Calculated properties

RbLi2Sb (R-3m)
functional: mBEEF
computed electronic band gap: 1.17 eV

Ag2AuCu2 (Cm)
functional: DFT (PBEsol)
electronic DOS in a window of about ±0.4 eV centered on the Fermi energy: 0.281 states/eV per atom
maximum zone-centre vibrational frequency of the computational cell: 190.0 1/cm
Au3Cu2–Ag3Cu2 mixing energy (C2/m endmembers as reference): -20.64 meV atom⁻¹

monoclinic MgVI4 (P2/m)
functional: SCAN0
computed electronic band gap: 4.87 eV

trigonal AlB2N3 (P3m1), under uniaxial strain of +1% in the [11-20] direction
functional: HSE06 hybrid DFT
computed min. direct gap: 5.727 eV

zinc-blende ZnS (F-43m)
functional: HSE06 hybrid DFT
computed electronic band gap: 3.30 eV
measured: band gap 3.6 eV (sphalerite, at Γ)

rhombohedral FrFeF6 (R-3m)
functional: HSE06 hybrid DFT
remark: doubtful: two programs disagree under PBEsol
cell length c: 8.189 Å

9R Cu
functional: vdW-DF3-opt1
volume: 11.3 Å³ per atom
measured: Cu (Fm-3m): volume 11.81 Å³/atom (diffraction)

rhombohedral ScAlN2 (R-3m), external pressure of 12 GPa
functional: r2SCAN meta-GGA
ΔV/V_0: -4.492 %